HSE06 hybrid DFT run on GaPO4 [I-4, tetragonal] finished: calculated band gap = 6.86 eV; vs expt.: GaPO4 (P3121): band gap 7.1 eV
r2SCAN meta-GGA run on magnesium aluminum yttrium carbide (MgAlY6C2) [P4/mmm, tetragonal], superlattice period 2 + 2 finished: calculated band gap = 0.00 eV
WC run on IrSn4 [Ccce] finished: calculated band gap = 0.00 eV; vs expt.: IrSn4 (I41/acd): band gap 0 eV (a metal, no gap)
N12-SX run on SnTeSe [P-3m1, trigonal], superlattice period 4 + 4 finished: calculated band gap = 0.00 eV
DFT-LDA run on SrSb2 [P21/m] finished: calculated band gap = 0.00 eV
HISS run on TaPd5 [C2/m] finished: calculated band gap = 0.00 eV
r2SCAN meta-GGA run on intermetallic Nb3TaTiMo2 [R3m, rhombohedral], superlattice period 1 + 1 finished: calculated band gap = 0.00 eV
r2SCAN meta-GGA run on cadmium nickel tin nitride (CdNiSn2N4) [I-4, tetragonal], superlattice period 1 + 1 finished: calculated band gap = 0.00 eV